Calculated properties

Q: What does DFT (PBEsol) give for SrPbTi2O6 in I-42m?
A: The cell volume per atom is 12.0 Å³ per atom.

Q: What does PET-OMAD-S (machine-learned potential) give for tetragonal Pb3SnSeTe3 in P4/mmm?
A: The C44 is 8.05 GPa, the Voigt-Reuss-Hill Poisson ratio ν_VRH is 0.280, the longitudinal wave speed cL in a polycrystal is 2.885 km s⁻¹, the S-wave velocity of the polycrystalline material is 1.595 km s⁻¹ and the elastic Debye temperature θD is 167.2 K.

As measured, MgAl2O4 (Fd-3m) at ambient pressure has a volume of 9.42 Å³/atom (diffraction).
Task: estimate the CHGNet 0.3.0 (machine-learned potential) result for MgAl2O4 spinel (at 10 GPa).
Answer: cell volume per atom 9.3 Å³ per atom

Task: estimate the DFT (PBEsol) result for tetragonal Ba2Zr6BCl17 in I4/m (-2.4% biaxial strain in the (110) plane).
Answer: E_strained − E_unstrained 6.810 meV/atom and mean in-plane stress σ∥ (positive = tensile) -1.611 GPa

Q: What does DFT (PBEsol) give for monoclinic ZrSi2Ge3 in Cm?
A: The density is 5.010 g cm⁻³, the mean distance to the closest neighbouring atom is 2.447 angstrom, the lattice parameter along the a axis is 18.04 angstrom, the length of lattice vector b is 3.820 angstrom, the c-axis length is 7.660 angstrom and the interaxial angle β in the conventional cell is 113.5 °.

Experiment gives unstrained MgO (Fm-3m) a volume of 9.34 Å³/atom (diffraction).
Q: What does DFT (PBE) give for h-MgO in P63/mmc (+2.25% uniaxial strain along [0001])?
A: The cell volume per atom is 11.5 Å³ per atom.

In experiments on MnFeB2 (alloy, Pnma), the saturation moment per atom is 0.6816 μB (magnetometry).
Task: estimate the DFT (PBE) result for MnFeB2 in P21/m.
Answer: magnetic moment per atom 0.77 Bohr magnetons per atom

Task: estimate the r²SCAN+rVV10 result for L21 YbAu2In (remark: 4f levels left out).
Answer: calculated energy band gap 0.00 eV

Task: estimate the r2SCAN meta-GGA result for orthorhombic MoW2Se9 in Cmmm.
Answer: cell volume per atom 32.2 Å³ per atom

Task: estimate the DFT (PBE) result for orthorhombic ReSnS2Te2 in Imm2.
Answer: calculated energy band gap 0.00 eV

Q: What does MACE-MPA-0 (machine-learned potential) give for orthorhombic ScTiPt2 in Amm2?
A: The GH is 37.57 GPa, the modulus of elasticity (Hill average) is 103.9 GPa, the Voigt-Reuss-Hill Poisson ratio ν_VRH is 0.383, the longitudinal wave speed cL in a polycrystal is 4.122 km s⁻¹, the S-wave velocity of the polycrystalline material is 1.798 km s⁻¹ and the elastic Debye temperature θD is 233.9 K.

As measured, TiO2 (anatase, I41/amd) has a smallest direct gap of 3.5 eV.
Task: estimate the HSE06 hybrid DFT result for TiO2-II.
Answer: calculated minimum direct band gap 4.122 eV

Task: estimate the DFT-LDA result for K2AgFeF6 in Fm-3m.
Answer: largest local magnetic moment (spin contribution) 4.070 Bohr magnetons

Q: What does PBE+D3(BJ) give for trigonal Al4Te2SeS in P3m1 (at 4 GPa)?
A: The lowest optical phonon frequency at Γ (imaginary shown as negative) is 37.60 cm-1.

Task: estimate the PET-OMat-S (machine-learned potential) result for tetragonal NiCu2Ag in P4/mmm (remark: without LO-TO splitting).
Answer: highest optical phonon frequency at Γ 232 cm-1

Task: estimate the r²SCAN+D3(BJ)-ATM result for tetragonal HfZrO4 in I-4m2.
Answer: lowest optical phonon frequency at Γ (imaginary shown as negative) 130.8 cm-1, average ε∞ 3.998, long-wavelength index of refraction (isotropic average) 1.999 and refractive index difference ne − no -0.028

Q: What does PET-OMat-S (machine-learned potential) give for orthorhombic TaRhIrCo in Pmmm?
A: The lowest optical phonon frequency at Γ (imaginary shown as negative) is 119.8 cm-1.

Task: estimate the CHGNet 0.3.0 (machine-learned potential) result for rock-salt LiCl (+2% biaxial strain in the (001) plane, other dimensions held).
Answer: E_strained − E_unstrained 2.710 meV/atom and mean in-plane stress σ∥ (positive = tensile) 0.949 GPa

Task: estimate the PBE0@PBE result for monoclinic Al4P2AsSb in Cm.
Answer: calculated minimum direct band gap 2.187 eV

Experimentally, InSe (gamma (layered), R3m) has a highest zone-centre phonon of 227 cm⁻¹ (Raman).
Q: What does optB88-vdW give for monoclinic InSe in C2/m (remark: without LO-TO splitting)?
A: The highest optical phonon frequency at Γ is 204 cm-1.

In the lab, WO3 (P21/c) shows a volume of 13.24 Å³/atom (diffraction).
Task: estimate the PET-OMat-S (machine-learned potential) result for WO3 in R-3c.
Answer: cell volume per atom 14.3 Å³ per atom

When NbN (Fm-3m) is measured, the volume is 10.47 Å³/atom (diffraction).
Q: What does DFT (PBEsol) give for zinc-blende NbN?
A: The cell volume per atom is 13.1 Å³ per atom.

Task: estimate the DFT (PBE) result for tetragonal Bi2MnFeO6 in P4/mmm (at 4 GPa).
Answer: lattice parameter along the a axis 3.832 angstrom, c-axis length 7.750 angstrom, density 9.116 g cm⁻³, mean distance to the closest neighbouring atom 2.074 angstrom, minimum first-shell coordination distance d_min of Mn 1.916 angstrom and d_max from Mn to its first coordination shell 1.917 angstrom

Task: estimate the DFT (PBEsol) result for a freestanding sheet of NbReS4.
Answer: ionization energy 5.80 eV